When Hf3ZrO8 (C2/c) is calculated with RPBE, the electron effective mass is 0.92 m₀.
When a sheet of PbSe (+2.4% biaxial strain in its plane) is calculated with optB88-vdW, the electron effective mass is 0.14 m₀.
We ran rVV10 on gold cadmium tin oxide (Au2CdSnO4) (P4mm) and found that its theoretical E_g is 0.00 eV.
When L1₁-ordered PtCu (at 12 GPa) is calculated with r2SCAN meta-GGA, the theoretical density is 16.52 g/cm³, the mean nearest-neighbour distance is 2.605 Å and the d_min(Pt–any atom) is 2.605 Å. As measured, PtCu (hongshiite, R-3m) at ambient pressure has a density of 15.63 g/cm³.
We ran CHGNet 0.3.0 (machine-learned potential) on vanadium tantalum niobium oxide (VTa2NbO8) (Cmmm) and found that its frequency of the lowest Γ-point optical mode (negative values denote imaginary frequencies) is 55.15 1/cm.
When thallium copper tantalum sulfide (TlCu2TaS4) (Ama2) (-2.4% biaxial strain in the (001) plane) is calculated with CHGNet 0.3.0 (machine-learned potential), the strain-induced change in total energy is 2.147 meV per atom and the average of the two in-plane principal stresses (tension taken as positive) is -0.591 GPa.
When NbVO5 (Cm) is calculated with optB88-vdW, the cell volume per atom is 13.3 Å^3/atom.
When TiHfCN (P4/mmm) (+2% biaxial strain in the (001) plane, other dimensions held) is calculated with GGA-PBEsol (remark: without LO-TO splitting), the highest-frequency Γ mode without LO–TO splitting is 638 1/cm.
We ran GGA-PBE on GaFeO3 (R32) (-1.2% biaxial strain in the (11-20) plane) (remark: not the ground state) and found that its net spin moment is 1.00 μB/atom. Experimentally, unstrained GaFeO3 (orthorhombic Pc2_1n, Pna21) has a saturation moment per atom of 0.09 μB (ceramic, 5 K, vibrating sample magnetometry).
When Eu2STe (P4/mmm) is calculated with WC, the net spin moment is 3.49 μB/atom.
We ran GGA-PBEsol on indium aluminum oxide (InAlO3) (R32) (+2.25% uniaxial strain along [0001]) and found that its strain-induced change in total energy is 3.844 meV per atom and its uniaxial stress (tension positive) is 5.388 GPa.
We ran AM05 on sodium bismuth oxide (NaBiO2) (C2/c) (remark: without LO-TO splitting) and found that its highest-frequency Γ mode without LO–TO splitting is 368 1/cm.
We ran PW91 on tungsten titanium oxide (WTi3O8) (C222) (-1.5% biaxial strain in the (010) plane) (remark: doubtful: the average over energy may be far from the value at the Fermi level itself, and can even change the other way) and found that its DOS near E_F (about ±0.4 eV) is 0.481 states/eV per atom and its spin polarization near the Fermi level is 52.62 %.
We ran r2SCAN meta-GGA on tantalum niobium bismuth oxide (TaNb2BiO10) (Amm2) (remark: without LO-TO splitting) and found that its highest-frequency Γ mode without LO–TO splitting is 965 1/cm.
We ran PET-OMAD-S (machine-learned potential) on ZrSiC2 (P3m1) and found that its E_form is -0.02 eV per atom.
When GeSi5C6 (P3m1) is calculated with GGA-PBE, the cell volume per atom is 10.8 Å^3/atom.
We ran GGA-PBEsol on Sr5Cl2Br8 (P4/n) and found that its isotropic shear modulus μ (Hill approximation) is 14.59 GPa, its Hill Young's modulus E_H is 37.50 GPa, its elastic constant C11 is 56.23 GPa, its elastic constant C12 is 23.45 GPa and its elastic constant C13 is 18.95 GPa.
We ran GGA-PBE on La2FeAlO6 (P4/mmm) (at 10 GPa) and found that its DOS near E_F (about ±0.2 eV) is 0.253 states/eV per atom and its spin polarization near the Fermi level is -56.93 %.
We ran rSCAN on TaBSi2 (P3m1) and found that its theoretical E_g is 0.00 eV.
We ran rigid-ion Morse (force field) on polar orthorhombic ZrO2 (+2.25% uniaxial strain along [001], other dimensions held) and found that its strain-induced change in total energy is 8.696 meV per atom and its uniaxial stress (tension positive) is 10.72 GPa.
We ran PBE+U on kotoite-type Mn3B2O6 and found that its net spin moment is 0.00 μB/atom.
When a sheet of BN is calculated with SCAN, the valence band maximum below the vacuum level is 6.05 eV.
When GeSi2 (I-4m2) (-2% uniaxial strain along [001]) is calculated with GFN1-xTB (tight binding) (remark: doubtful: the gap is so narrow that the bands may be inverted), the electron effective mass is 0.39 m₀.
When TiSiC2 (P3m1) (-2% uniaxial strain along [0001]) is calculated with r2SCAN meta-GGA, the average high-frequency dielectric constant is 11.19 and the long-wavelength index of refraction (isotropic average) is 3.346.
When indium gallium selenide (InGa3Se4) (P3m1) is calculated with r2SCAN+D4, the cell volume per atom is 25.9 Å^3/atom.
When a 2D form of cadmium zinc bromide (CdZnBr4) (on the lattice of CdZnCl4) is calculated with GGA-PBE (remark: doubtful), the electron effective mass is 0.43 m₀.
When cubic HfO2 (Fm-3m) is calculated with GW (G0W0 from PBE), the theoretical E_g is 5.30 eV. In experiments on HfO2 (phase not stated), the band gap is 5.8 eV (approximate value).
When PaOBr3 (C2/m) (+1.2% shear strain between [100] and [010]) is calculated with rVV10 (remark: without LO-TO splitting), the highest-frequency Γ mode without LO–TO splitting is 554 1/cm.
We ran WC on BaCa2PbS (P4/mmm) and found that its cell volume per atom is 33.8 Å^3/atom.
When Co3Ni2Si10 (C2/m) (-1.2% biaxial strain in the (001) plane) is calculated with MACE-MPA-0 (machine-learned potential), the strain-induced change in total energy is 2.916 meV per atom and the average of the two in-plane principal stresses (tension taken as positive) is -2.994 GPa.
We ran PET-OMAD-S (machine-learned potential) on wurtzite HgS (on the lattice of CdS) and found that its isotropic shear modulus μ (Hill approximation) is 11.73 GPa, its Hill Young's modulus E_H is 33.19 GPa, its elastic constant C11 is 82.78 GPa, its elastic constant C12 is 63.20 GPa, its elastic constant C13 is 49.84 GPa and its elastic constant C33 is 94.10 GPa.
We ran PBE+U on strontium chromium oxide (Sr2Cr2O5) (Pbam) and found that its maximum local spin moment is 2.900 μ_B.